Simulation summary

Sc4YN5 [R-3m]; PET-OMAD-S (machine-learned potential); enthalpy of formation -2.02 eV atom⁻¹
Al3NAs2 [P3m1]; r2SCAN meta-GGA; enthalpy of formation -0.56 eV atom⁻¹
Si<sub>2</sub>GeSn [P-4m2], -1.5% isotropic strain within the (001) plane; HSE06 hybrid DFT; calculated band gap E<sub>g</sub> 0.70 eV
InGa<sub>3</sub>Al<sub>3</sub>N<sub>7</sub> [Cm]; HSE06@PBE; calculated band gap E<sub>g</sub> 3.01 eV
corundum-type Ga<sub>2</sub>O<sub>3</sub>; MACE-MPA-0 (machine-learned potential); volume per atom 10.0 A^3/atom; vs experimental value: Ga2O3 (C2/m): volume 10.44 Å³/atom (273 K, diffraction)
Ti<sub>4</sub>C<sub>3</sub>Si MAX phase; DFT (PBEsol); enthalpy of formation -0.93 eV atom⁻¹
LiF, +1% (001) biaxial strain, out-of-plane dimension fixed; RPBE+D3; elastic strain energy 0.050 meV/atom; average in-plane normal stress (+ tensile, − compressive) 1.240 GPa
WMoO<sub>6</sub> [P2<sub>1</sub>]; DFT (PBE); volume per atom 14.2 A^3/atom
Sr<sub>2</sub>HfZrO<sub>6</sub> [Pmm2]; DFT (PBEsol); calculated band gap E<sub>g</sub> 3.54 eV
β-Sn3N4 [P63/m]; HSE06 hybrid DFT; calculated lowest direct bandgap 1.375 eV; vs experimental value: Sn3N4 (Fd-3m): band gap 1.6 eV (powder, soft X-ray absorption and emission spectroscopy)
HfSnS<sub>4</sub>, nanosheet; HSEsol; CBM depth below vacuum 6.10 eV
HfO<sub>2</sub> [P4<sub>2</sub>/nmc], pressure: 12 GPa; DFT (PBEsol); frequency of the lowest Γ-point optical mode (negative values denote imaginary frequencies) 115.6 cm^-1